First-principles data

Within LDA, Ag<sub>2</sub>CuAl in P4/mmm is found to have a volume of 14.3 Å³/atom.

YScO<sub>3</sub> in P6<sub>3</sub>/mmc was studied in GGA-PBE, where its mean electron effective mass equals 0.93 m_e.

In4AsPSb2 in P2221 (2 + 2 superlattice) was studied in PET-MAD-S 1.6 (machine-learned potential), where its shear modulus (Hill average) equals 22.90 GPa and its Young's modulus (Hill average) equals 59.70 GPa.

CsK3Cd2Hg2Sb4 in P2/m (2 + 2 superlattice) was studied in GGA-PBE, where its volume equals 37.9 Å³/atom.

Within PBE+D3(BJ), a sheet of TiTe<sub>2</sub> is found to have a density of states within about 0.2 eV of the Fermi level of 0.495 states/eV per atom.

Within PBE0@PBE, a sheet of InS is found to have a calculated smallest direct gap of 3.446 eV.

Within MACE-MPA-0+D3(BJ) (machine-learned potential), a sheet of Sb<sub>2</sub>SeTe<sub>2</sub> (two layers, parallel, Te over Te) is found to have a binding energy of the two layers of 0.498 J/m².

SnGe<sub>3</sub>TeSe<sub>2</sub>S in Pm (1 + 1 superlattice) was studied in SCAN, where its mean electron effective mass equals 0.25 m_e.

Within GFN1-xTB (tight binding), ordered MoS<sub>1.5</sub>Se<sub>0.5</sub> in P3m1 (remark: doubtful: it relaxed to a cell whose proportions differ from the given one's by over 8%) is found to have a volume of 18.5 Å³/atom.

A sheet of GeScSbSe4 (two layers, turned 180°, Se over Se) was studied in LDA (VWN) (remark: doubtful: the gap is so narrow that the bands may be crossed or inverted), where its calculated smallest direct gap equals 0.087 eV.

Y<sub>2</sub>MnNiO<sub>6</sub> in P-6m2 (1 + 1 superlattice) was studied in r²SCAN, where its largest spin moment on one atom equals 3.558 μB. When Y2MnNiO6 (P21/c) is measured, the ordered moment is 3.12 μB (for Mn, 10 K, neutron powder diffraction).

Na<sub>2</sub>BiSbS<sub>3</sub>Te in Cm (2 + 2 superlattice) was studied in PET-OMat-S (machine-learned potential), where its volume equals 26.5 Å³/atom.

Sr<sub>2</sub>ZrTiO<sub>6</sub> in P4/mmm (2 + 2 superlattice) was studied in r²SCAN, where its volume equals 13.2 Å³/atom.

Within r²SCAN+D3(BJ), a sheet of Bi2Se2Te (two layers, turned 180°, Se over Te) is found to have a calculated band gap of 1.15 eV.

ordered Sn<sub>0.5</sub>Si<sub>0.5</sub>C in P-4m2 was studied in GGA-PBEsol, where its volume equals 12.9 Å³/atom.

A sheet of ScBiSe<sub>2</sub>Te was studied in PBE+D3(BJ) (remark: doubtful), where its electron affinity equals 4.74 eV.

Within GFN1-xTB (tight binding), MoSeS in Pc (2 + 2 superlattice) (remark: doubtful: it relaxed to a cell whose proportions differ from the given one's by over 8%) is found to have a volume of 18.9 Å³/atom.

Within LDA, a sheet of HfS<sub>2</sub> (two layers, parallel, S over Hf) is found to have a calculated band gap of 0.83 eV.

Fe<sub>2</sub>Pt<sub>4</sub>CuNi in P4/mmm (1 + 1 superlattice) was studied in MACE-MPA-0 (machine-learned potential) (remark: not the ground state), where its bulk modulus equals 215 GPa.

Within HSE06@PBE, Cs<sub>4</sub>LiAgBi<sub>2</sub> in C2/m (1 + 1 superlattice) is found to have a calculated band gap of 1.13 eV.

MoGeSi in Cmmm was studied in GGA-PBEsol, where its volume equals 14.4 Å³/atom.

Within PBE0@PBE, a sheet of Si<sub>3</sub>H (two layers, parallel, H over a hollow) is found to have an electron affinity of 3.15 eV.

Sc<sub>2</sub>TaNbRu<sub>4</sub> in P4/mmm (1 + 1 superlattice) was studied in SevenNet-l3i5 (machine-learned potential), where its bulk modulus equals 196 GPa.

Within LDA, zinc-blende GaAs in F-43m is found to have a bulk modulus of 76 GPa. Experiment gives it a bulk modulus of 78.4 GPa (zincblende).